Calculated properties

Calculations on Pt2Ge2TeSe in P21 (uniaxial strain ε = -2% along [010]) with PET-OMAD-S (machine-learned potential) yield a volume of 19.2 Å³ per atom. Calculations on In3AlP2Sb2 in P3m1 with PET-OMAD-S (machine-learned potential) yield a volume of 28.3 Å³ per atom. Calculations on CuScTe2 in P-4m2 with DFT-LDA yield an electron effective mass of 1.05 electron masses. With rev-vdW-DF2, we obtain for Pt2S2SeTe in P21/m (at 0.5 GPa) a volume of 20.5 Å³ per atom. With PET-OMAD-S (machine-learned potential), we obtain for Pb7STe6 in C2/m a volume of 32.3 Å³ per atom. Calculations on Sn3Hg3S2Te4 in Pm with DFT (PBEsol) yield a volume of 27.2 Å³ per atom. Calculations on Y2BiC2 in I4/mmm (on the lattice of Y2BiO2) with DFT (r2SCAN) yield a density of states within about 0.2 eV of the Fermi level of 0.727 states/eV per atom. Calculations on Sc5BiSe4 in Immm with PET-OMat-S (machine-learned potential) yield a shear modulus (Hill average) of 33.32 GPa, a Young's modulus (Hill average) of 86.73 GPa, a Poisson's ratio (Hill average) of 0.301, a longitudinal speed of sound in a polycrystal of 4.549 km/s, a transverse speed of sound in a polycrystal of 2.425 km/s and an elastic Debye temperature of 288.0 K. With DFT (PBEsol), we obtain for CdHg4Se5 in I-4 a lowest optical phonon at the zone centre (negative if imaginary) of 24.98 cm⁻¹. With DFT (PBEsol), we obtain for Pu3Al in P4mm (+3.6% biaxial (001) strain at constant perpendicular cell length) a magnetic moment of 0.00 μB per atom. With GFN1-xTB (tight binding), we obtain for Sn3GeSi8 in Cm (uniaxial strain ε = -0.75% along [001]) an energy relative to the unstrained cell of 0.210 meV/atom and a uniaxial stress, positive in tension of -0.492 GPa. Calculations on CaBiO3 in R-3 with PBEsol+D3(BJ) (remark: doubtful: it includes the strain energy of another functional's geometry) yield a formation energy of -1.96 eV per atom. Calculations on C10H10Br4N2Pt in C2/m (sheared by +3% between the [001] and [010] axes) with rVV10 (remark: doubtful) yield a hole mass (harmonic mean over directions) of 2.744 m_e. With DFT (r2SCAN), we obtain for NbZn2 in I4/mmm a volume of 15.2 Å³ per atom. Experimentally, NbZn2 (P63/mmc) has a volume of 15.02 Å³/atom (diffraction). With DFT-LDA, we obtain for ZrFeCo4 in F-43m ((001) plane strained biaxially by -2.4%) a density of states within about 0.2 eV of the Fermi level of 1.186 states/eV per atom, a spin polarisation near the Fermi level of -50.46 %, a largest spin moment on one atom of 2.684 μB, a magnetocrystalline anisotropy (positive for an easy axis) of 0.013 meV/atom, a magnetocrystalline anisotropy per volume (positive for an easy axis) of 0.185 MJ/m³ and an orbital moment of the most magnetic element of 0.070 μB. With SevenNet-0 (machine-learned potential), we obtain for La2YAlO6 in R-3 (remark: without LO-TO splitting) a highest zone-center phonon of 653 cm⁻¹.